formula, space group, system, functional, remark, result, lab value
NbFe₄Si₂, "P4₂/mnm, No. 136", "double counting: fixed, kelvin: 600", "PBEsol+DMFT at 600 K with a fixed double counting, paramagnetic", -, "paramagnet's gap by DMFT 0.0 eV; mass enhancement by DMFT 2.1; electronic heat capacity coefficient γ by DMFT, per formula unit 71.1 mJ/(mol K²); paramagnet's largest lasting local moment along one axis by DMFT 0.9 μB; largest instantaneous local moment along one axis by DMFT 1.96 μB", -
LaMn2Ni3, P6/mmm, "double counting: fixed, kelvin: 600", "PBEsol+DMFT at 600 K with a fixed double counting, paramagnetic", -, paramagnet's gap by DMFT 0.0 eV; paramagnet's largest lasting local moment along one axis by DMFT 3.4 μB; largest instantaneous local moment along one axis by DMFT 3.62 μB, -
LiNi₂SbO₆, "R3, No. 146", "double counting: following, kelvin: 600", "PBEsol+DMFT at 600 K, paramagnetic", -, paramagnet's gap by DMFT 1.5 eV; paramagnet's largest lasting local moment along one axis by DMFT 1.8 μB; largest instantaneous local moment along one axis by DMFT 1.88 μB, -
TiSBr, "P2₁/m, No. 11", "double counting: following, kelvin: 600", "PBEsol+DMFT at 600 K, paramagnetic", -, "paramagnet's gap by DMFT 0.0 eV; mass enhancement by DMFT 1.4; electronic heat capacity coefficient γ by DMFT, per formula unit 5.7 mJ/(mol K²); paramagnet's largest lasting local moment along one axis by DMFT 0.3 μB; largest instantaneous local moment along one axis by DMFT 1.51 μB", -
Hg₂Pd₃VS₆, "P3̄m1, No. 164", "j: 0.2, double counting: fixed, kelvin: 600", "PBEsol+DMFT at 600 K with J = 0.2 eV and a fixed double counting, paramagnetic", -, "paramagnet's gap by DMFT 0.0 eV; mass enhancement by DMFT 1.9; electronic heat capacity coefficient γ by DMFT, per formula unit 41.6 mJ/(mol K²); paramagnet's largest lasting local moment along one axis by DMFT 1.0 μB; largest instantaneous local moment along one axis by DMFT 1.80 μB", -
ZrMn2Si2, I4/mmm, "double counting: fixed, kelvin: 600", "PBEsol+DMFT at 600 K with a fixed double counting, paramagnetic", -, paramagnet's gap by DMFT 0.0 eV; paramagnet's largest lasting local moment along one axis by DMFT 2.0 μB; largest instantaneous local moment along one axis by DMFT 2.63 μB, -
Ti₅SiSb₂, "I4/mcm, No. 140", "double counting: fixed, kelvin: 600", "PBEsol+DMFT at 600 K with a fixed double counting, paramagnetic", -, "paramagnet's gap by DMFT 0.0 eV; mass enhancement by DMFT 1.2; electronic heat capacity coefficient γ by DMFT, per formula unit 20.1 mJ/(mol K²); paramagnet's largest lasting local moment along one axis by DMFT 0.2 μB; largest instantaneous local moment along one axis by DMFT 1.68 μB", -
SrLaCoO₄, "C2/m, No. 12", "double counting: following, kelvin: 600", "PBEsol+DMFT at 600 K, paramagnetic", probably too wide, paramagnet's gap by DMFT 1.2 eV, -
K₂NiAs₂, "Cmcm, No. 63", "double counting: fixed, kelvin: 600", "PBEsol+DMFT at 600 K with a fixed double counting, paramagnetic", -, paramagnet's gap by DMFT 0.6 eV; paramagnet's largest lasting local moment along one axis by DMFT 0.0 μB; largest instantaneous local moment along one axis by DMFT 0.92 μB, -
infinite-layer SrFeO₂, "P4/mmm, No. 123", "j: 0.65, double counting: following, kelvin: 600", "PBEsol+DMFT at 600 K with J = 0.65 eV, paramagnetic", -, paramagnet's gap by DMFT 0.8 eV; paramagnet's largest lasting local moment along one axis by DMFT 3.8 μB; largest instantaneous local moment along one axis by DMFT 3.80 μB, -
strontium copper oxychloride (Sr₂CuO₂Cl₂), "I4/mmm, No. 139", "double counting: following, kelvin: 600", "PBEsol+DMFT at 600 K, paramagnetic", -, paramagnet's gap by DMFT 1.4 eV; paramagnet's largest lasting local moment along one axis by DMFT 0.8 μB; largest instantaneous local moment along one axis by DMFT 0.92 μB, "Sr2CuO2Cl2 (I4/mmm): optical gap 2.0 eV (roughly, at the peak of the charge-transfer exciton, at an unstated temperature, from the optical absorption spectrum)"
SrMn₂H₆, "P6/mmm, No. 191", "double counting: fixed, kelvin: 600", "PBEsol+DMFT at 600 K with a fixed double counting, paramagnetic", -, paramagnet's gap by DMFT 0.0 eV; paramagnet's largest lasting local moment along one axis by DMFT 3.1 μB; largest instantaneous local moment along one axis by DMFT 3.31 μB, -